First-principles data

| Crystal | Space group | System | Functional | Result | experimental value |
|---|---|---|---|---|---|
| Sn2PbSi5 | Cmm2 | -2% biaxial strain in the (001) plane | DFT-PBEsol | electronic density of states near the Fermi level (within about 0.2 eV) 0.124 states/eV per atom; E<sub>strain</sub> 6.712 meV per atom; average in-plane stress (tensile positive) -2.058 GPa | - |
| TaMo2 | Fmmm | - | DFT-PBE | electronic density of states near the Fermi level (within about 0.2 eV) 0.534 states/eV per atom | - |
| PdAuAgIn | F-43m | -1.5% (111) biaxial strain | DFT-PBE | electronic density of states near the Fermi level (within about 0.2 eV) 0.300 states/eV per atom; Fermi velocity averaged over the Fermi surface 12.15 10⁵ m/s | - |
| AgInOSe | Pmm2 | - | r²SCAN+D3(BJ) | electronic density of states near the Fermi level (within about 0.2 eV) 0.187 states/eV per atom; Fermi velocity averaged over the Fermi surface 3.966 10⁵ m/s | - |
| LaNi4Cu | P-6m2 | +1% uniaxial strain along [0001] | DFT-PBE | electronic density of states near the Fermi level (within about 0.2 eV) 0.939 states/eV per atom; DOS spin polarization near E<sub>F</sub> -30.74 %; maximum spin magnetic moment on a single atom 0.157 μ_B | - |
| LiIrIn2 | Fm-3m | - | vdW-DF | electronic density of states near the Fermi level (within about 0.2 eV) 0.430 states/eV per atom; Fermi velocity averaged over the Fermi surface 8.043 10⁵ m/s; G<sub>VRH</sub> 30.73 GPa; Hill-averaged Young's modulus 82.65 GPa; elastic stiffness constant C<sub>11</sub> 105.3 GPa; elastic stiffness constant C<sub>12</sub> 80.51 GPa | - |
| AgHgI<sub>2</sub> | P3m1 | - | DFT-PBEsol | electronic density of states near the Fermi level (within about 0.2 eV) 0.935 states/eV per atom; Fermi velocity averaged over the Fermi surface 2.126 10⁵ m/s | - |
| ordered Si<sub>0.5</sub>Ge<sub>0.5</sub> | I-4m2 | - | DFT-PBEsol | electronic density of states near the Fermi level (within about 0.2 eV) 0.364 states/eV per atom; Fermi velocity averaged over the Fermi surface 13.22 10⁵ m/s | - |
| Cr3Ge | Cmmm | - | DFT-r2SCAN | electronic density of states near the Fermi level (within about 0.2 eV) 0.781 states/eV per atom; Fermi velocity averaged over the Fermi surface 3.415 10⁵ m/s | - |
| HfSiCSn | R3m | - | rVV10 | electronic density of states near the Fermi level (within about 0.2 eV) 0.557 states/eV per atom; Fermi velocity averaged over the Fermi surface 3.567 10⁵ m/s | - |
| Ti<sub>2</sub>P | P-62m | - | PW91 | electronic density of states near the Fermi level (within about 0.2 eV) 0.887 states/eV per atom | - |
| Ce<sub>2</sub>MnN<sub>2</sub>Cl<sub>2</sub> | I4/mmm | +3% [001] uniaxial strain | DFT-PBEsol | electronic density of states near the Fermi level (within about 0.2 eV) 1.499 states/eV per atom; DOS spin polarization near E<sub>F</sub> 61.39 %; E<sub>strain</sub> 1.143 meV per atom; stress along the uniaxial loading direction (positive for tension) 0.817 GPa | - |
| PtHgSeTe | P4/mmm | - | DFT-r2SCAN | electronic density of states near the Fermi level (within about 0.2 eV) 0.474 states/eV per atom; Fermi velocity averaged over the Fermi surface 9.079 10⁵ m/s | - |
| ordered In<sub>0.8</sub>Al<sub>0.2</sub>As<sub>0.2</sub>Sb<sub>0.8</sub> | R-3m | - | DFT-r2SCAN | electronic density of states near the Fermi level (within about 0.2 eV) 0.584 states/eV per atom | - |
| CrCo<sub>3</sub> | R-3m | - | BLYP | electronic density of states near the Fermi level (within about 0.2 eV) 1.422 states/eV per atom; Fermi velocity averaged over the Fermi surface 2.659 10⁵ m/s; DOS spin polarization near E<sub>F</sub> -30.06 %; maximum spin magnetic moment on a single atom 1.681 μ_B | - |
| Pb2CGe | P63mc | +3.6% uniaxial strain along [1-100] | SCAN | electronic density of states near the Fermi level (within about 0.2 eV) 0.369 states/eV per atom | - |
| body-centered cubic Nb | - | - | revTPSS | electronic density of states near the Fermi level (within about 0.2 eV) 1.496 states/eV per atom; Fermi velocity averaged over the Fermi surface 5.688 10⁵ m/s; orientationally averaged unscreened plasma frequency 9.276 eV; bulk resistivity × MFP, directional mean 3.906 10⁻¹⁶ Ω m² | plasma energy = 7.91 eV (from infrared Drude fit, optical), product of resistivity and mean free path = 3.7 10⁻¹⁶ Ω m² (the empirical constant of Goodman and Kuhn) |
| HfB<sub>2</sub> | P6/mmm | under an applied pressure of 16 GPa | DFT-PBEsol | electronic density of states near the Fermi level (within about 0.2 eV) 0.088 states/eV per atom | - |
| Hf1 O6 Ru1 Sr2 | #12 | +1% biaxial strain in the (100) plane | DFT-PBEsol | electronic density of states near the Fermi level (within about 0.2 eV) 0.272 states/eV per atom; DOS spin polarization near E<sub>F</sub> -94.06 %; maximum spin magnetic moment on a single atom 1.384 μ_B; E<sub>strain</sub> 3.008 meV per atom; average in-plane stress (tensile positive) 4.035 GPa | - |
| post-perovskite CaIrO<sub>3</sub> | - | +0.5% (001) biaxial strain | RPBE | electronic density of states near the Fermi level (within about 0.2 eV) 0.603 states/eV per atom; DOS spin polarization near E<sub>F</sub> -8.25 %; maximum spin magnetic moment on a single atom 0.289 μ_B | - |
| MnFeTi<sub>2</sub>O<sub>6</sub> | R3 | under an applied pressure of 3 GPa | DFT-PBEsol | electronic density of states near the Fermi level (within about 0.2 eV) 0.400 states/eV per atom; DOS spin polarization near E<sub>F</sub> 90.72 %; maximum spin magnetic moment on a single atom 3.467 μ_B | - |
| delta-Al<sub>3</sub>Ni<sub>2</sub> | - | - | BLYP | electronic density of states near the Fermi level (within about 0.2 eV) 0.248 states/eV per atom | - |
| CaIn2 | P63/mmc | +2.4% biaxial strain in the (0001) plane | DFT (LDA) | electronic density of states near the Fermi level (within about 0.2 eV) 0.205 states/eV per atom; E<sub>strain</sub> 11.36 meV per atom; average in-plane stress (tensile positive) 2.876 GPa | - |
| SrCdAlSi<sub>2</sub> | P3m1 | - | PW91 | electronic density of states near the Fermi level (within about 0.2 eV) 0.404 states/eV per atom | - |